Computed values

- monoclinic Mg3TeSe2 (space group Cc, no. 9): r2SCAN atomic volume 28.6 Å3/atom
- Ba3Cu4Sb4 (space group C2/m): r2SCAN atomic volume 26.8 Å3/atom
- monoclinic Tb3Be2Ge4 (space group C2/m, no. 12): r2SCAN atomic volume 18.6 Å3/atom
- hexagonal Ca3SbBO3 (space group P63/mmc, no. 194): HSE06 atomic volume 18.3 Å3/atom
- triclinic CsGeVS5 (space group P-1, no. 2): r2SCAN atomic volume 27.2 Å3/atom
- tetragonal AgZn2AlSe4 (space group I-42m, no. 121): r2SCAN+rVV10 atomic volume 23.4 Å3/atom
- monticellite (CaMgSiO4) (space group Pnma, no. 62): r2SCAN0 atomic volume 12.0 Å3/atom; vs experiment: volume = 12.24 Å³/atom (diffraction)
- monoclinic Ge2SbTe4 (space group C2/m, no. 12): r2SCAN+rVV10 atomic volume 30.1 Å3/atom
- cubic Ca6Sn2NF (space group Fm-3m, no. 225): HSE06 atomic volume 23.6 Å3/atom
- WC-type ZrSe (space group P-6m2, no. 187): r2SCAN+rVV10 atomic volume 19.9 Å3/atom
- hexagonal HoFe3Ge2 (space group P63/mmc, no. 194): r2SCAN atomic volume 15.7 Å3/atom
- orthorhombic Sm2Se2S (space group Cmcm, no. 63): r2SCAN+rVV10 atomic volume 25.9 Å3/atom
- NiSn(BO3)2 (space group R-3): r2SCAN+U atomic volume 9.5 Å3/atom
- monoclinic Ba2O(SO4) (space group P21/c, no. 14): r2SCAN atomic volume 17.7 Å3/atom
- triclinic C5H7ON3S·3H2O (space group P-1, no. 2): r2SCAN+rVV10 atomic volume 8.8 Å3/atom; vs experiment: volume = 9.61 Å³/atom (293 K, diffraction)
- monoclinic ThZr5N5 (space group C2/m, no. 12): r2SCAN atomic volume 14.3 Å3/atom
- monoclinic CoMoC2O4N2H8 (space group P21/c, no. 14): r2SCAN+rVV10 atomic volume 9.1 Å3/atom; vs experiment: volume = 9.64 Å³/atom (293 K, diffraction)
- monoclinic Ba6Ca7 (space group C2/m, no. 12): r2SCAN atomic volume 53.5 Å3/atom
- monoclinic Ti16Sn7O46(CO2) (space group C2/m, no. 12): r2SCANh atomic volume 10.8 Å3/atom
- monoclinic Cu2CdGeTe2Se2 (space group C2, no. 5): r2SCAN+rVV10 atomic volume 25.4 Å3/atom
- monoclinic BaTi5O11 (space group P21/c, no. 14): r2SCAN+rVV10 atomic volume 11.7 Å3/atom; vs experiment: volume = 11.77 Å³/atom (diffraction)
- SmBi3O6 (space group P21/c): r2SCAN atomic volume 17.5 Å3/atom
- Cu18Sc17RhO36 (space group P-3m1): r2SCANh atomic volume 12.6 Å3/atom
- triclinic PrBi7Sn6O24 (space group P1, no. 1): r2SCAN atomic volume 14.3 Å3/atom